First-principles data

| crystal | symmetry | system | method | remark | result | measured |
|---|---|---|---|---|---|---|
| K2NaNbSe4 | I-42m | - | PET-OMat-S+D3(BJ) (machine-learned potential) | - | volume 28.5 Å³/atom | - |
| Ru4CuAl5 | P4/m | - | r²SCAN | - | density of states within about 0.2 eV of the Fermi level 0.267 states/eV per atom | - |
| SiP | R-3m | sheet, 1 layer | HISS | - | calculated smallest direct gap 3.553 eV | bulk SiP (Cmc21): band gap = 1.71 eV |
| ordered Cu2ZnSnSe0.5S3.5 | Cc | dopants far apart | MACE-MPA-0 (machine-learned potential) | - | interaction energy of the pair (negative for attraction) -0.019 eV | - |
| (11-20) Mg4IrPdIn2 surface | P-6m2 | d_slab = 11.5 Å | HSE06 | - | work function 4.20 eV | - |
| SrPdP | P-6m2 | neutral H interstitial, 24-atom cell | LDA | doubtful | density of states within about 0.4 eV of the Fermi level 0.401 states/eV per atom | - |
| In2GaP2Sb | Imm2 | (010) surface, 18.8 Å film | mBEEF | - | electron affinity 4.03 eV | - |
| Hf2Si | I4/mcm | (100) surface, 13.0 Å film | LDA | - | work function 3.20 eV | - |
| κ-Co3AlC | Pm-3m | silicon-for-aluminum substitution (Si_Al), doped with 12.5% silicon | r2SCAN+rVV10 | - | density of states within about 0.4 eV of the Fermi level 0.696 states/eV per atom | - |
| Zr2SeTe3 | Pm | sheet, 1 layer | r²SCAN | - | density of states within about 0.2 eV of the Fermi level 0.180 states/eV per atom | - |
| (110) NbSeI surface | F-43m | d_slab = 9.4 Å | r2SCAN+SOC | - | electron affinity 4.90 eV | - |
| (001) Sr2PdIn2 surface | C2/m | d_slab = 11.0 Å | LDA | doubtful: it includes the strain energy of another functional's geometry | surface energy 0.76 J/m2 | - |